DFT results

Crystal; Space group; System; expt.; Functional; Calculated Eg [eV]
Rb₄OBr₂; I4/mmm; -; -; LAK; 0.6
ScGe; I41/amd; -; -; DFT (r2SCAN); 0.0
Mg₇CdSi₄; P-43m; -; -; DFT (PBEsol); 0.0
LaTaSi3; P63/mmc; (11-20) surface, 12.4 Å film; -; HSEsol+SOC; 0.0
LaFeIrSi₂; I-4m2; -; -; DFT (PBEsol); 0.0
HgZn4S2Te3; Cm; (010) surface, 8.3 Å film; -; HISS+SOC; 2.7
BaGdO3; R-3c; (10-10) surface, 7.1 Å film; -; hybrid DFT (HSE06); 1.5
Ta3NbS8; R-3m; -; -; HSE06+D3(BJ); 0.0
zircon-type scandium vanadate; I4₁/amd; (110) slab, 9.6 Å slab; bulk ScVO4 (I41/amd): optical gap = 3.49 eV (77 K, lowest band of the luminescence excitation spectrum); hybrid DFT (HSE06); 4.1
Hg₄S₃Te; Pm; -; -; OFR2; 0.0
CaNi2Ga2; P4/nmm; (100) surface, 8.2 Å film; -; HISS; 0.0
FePSe; P2₁/c; (001) slab, 10.6 Å slab; -; HISS; 1.5
Sn₂TiTe₂Se₄; C2/m; -; -; DFT-LDA; 0.0
KNa₇O₄; Imm2; -; -; evGW@r²SCAN; 3.1
Pb₄Se₃Te; Imm2; (100) slab, 15.5 Å slab; -; HISS+SOC; 0.3
W₃Mo₃Al₂; Pmm2; -; -; HSEsol; 0.0
Co₂Ni₂Cu; -; slab cut parallel to the (10-10) plane, thickness ≈ 8 Å, indices referred to the ordered cell, Ir substituted for the outermost Ni; -; DFT (PBEsol); 0.0
TlMnSbI6; P312; (11-20) surface, 7.5 Å film; -; HISS; 3.4
Hf₂ZrSiC₄; P3m1; -; -; hybrid DFT (HSE06); 1.8
PdPtGe; P63mc; -; -; HSE03; 0.0
RuPt₄Pd; P4/mmm; (110) slab, 7.7 Å slab; -; optB88-vdW; 0.0
Ti₄TaAl₅; P2/m; -; -; hybrid DFT (HSE06); 0.0
SrCuAs; P6₃/mmc; (11-20) slab, 4.2 Å slab; -; r²SCAN+SOC; 1.1
K₃Sb₂; C2/c; (110) slab, 19.3 Å slab; -; hybrid DFT (HSE06); 0.0
InGaS₂; P6₃mc; free-standing 2D crystal, 3 ML; -; rev-vdW-DF2; 1.0
SnGeTe₂; Cm; (010) slab, 8.6 Å slab; -; DFT (PBEsol); 0.4
Sc₂Ru₃Al; Cmmm; (010) slab, 13.1 Å slab; -; r²SCAN+SOC; 0.0
CaAgGe₂; P2₁/m; (010) slab, 6.4 Å slab; -; DFT (PBEsol); 0.0
Ag₂GaBS₄; I-4; (100) slab, 11.0 Å slab; -; DFT (r2SCAN); 1.5
MnPtCu₂; I4/mmm; (100) slab, 5.5 Å slab; -; DFT (r2SCAN); 0.0
YCuPb; P6₃mc; (10-10) slab, 11.8 Å slab; -; HSE03; 0.0
Zr₄AsN₂S; P-6m2; (11-20) slab, 8.4 Å slab; -; DFT (PBEsol); 0.0